Computed values

PbSeS (space group P2/m) was studied in GGA-PBEsol, where its calculated E_gap equals 0.16 eV.

TiNiAl6 (space group C2/m) (C2/m order with 50% unlike pairs) was studied in DFT-LDA, where its calculated E_gap equals 0.00 eV.

Within PBEsol+DMFT, FeB4 (space group Pnnm) is found to have a calculated E_gap of 0.00 eV. Measurements on it find a band gap of 0 eV (a metal, no gap).

Within HISS, FeSi-type RuSi (space group P2₁3) is found to have a calculated E_gap of 1.00 eV. In experiments on it, the band gap is 0.31 eV (activated resistivity).

Within HSE, In₂NBi (space group P4/nmm) (in the La₂NBi lattice) is found to have a calculated E_gap of 0.00 eV.

Within HISS+SOC, V₃Pb (space group Cmcm) is found to have a calculated E_gap of 0.00 eV. As measured, V3Pb (A15, Pm-3n) has a band gap of 0 eV (a metal, no gap).

Within HSE, Sr₃HfTiO₇ (space group I4mm) is found to have a calculated E_gap of 3.35 eV.

Within HSE06+D3, AlSCl (space group R3m) is found to have a calculated E_gap of 4.89 eV.

Zr₃TiC₂Pb₂ (space group P3m1) was studied in HISS+SOC, where its calculated E_gap equals 0.00 eV.

CO₂-III was studied in HSE06+D3, where its calculated E_gap equals 8.34 eV.

Within HSE, Pt₂CoPdNi₄Si₄ (space group Amm2) is found to have a calculated E_gap of 0.00 eV.

SrLa2SnO6 (space group R-3) (on the lattice of CaLa2SnO6) was studied in evGW0@r2SCAN, where its calculated E_gap equals 6.66 eV.

Mn₈Cr (space group I4/mmm) (in the V₈Cr lattice) was studied in r²SCAN (remark: doubtful), where its calculated E_gap equals 0.00 eV.

Within DFT-LDA, SrCu₆F₈ (space group R3̄) is found to have a calculated E_gap of 0.38 eV.

Within HSE, Mg₄Pt₃Cd (space group P4/mmm) is found to have a calculated E_gap of 0.00 eV.

Within HSE, Sc₂Ti₂PSb (space group I4mm) is found to have a calculated E_gap of 0.00 eV.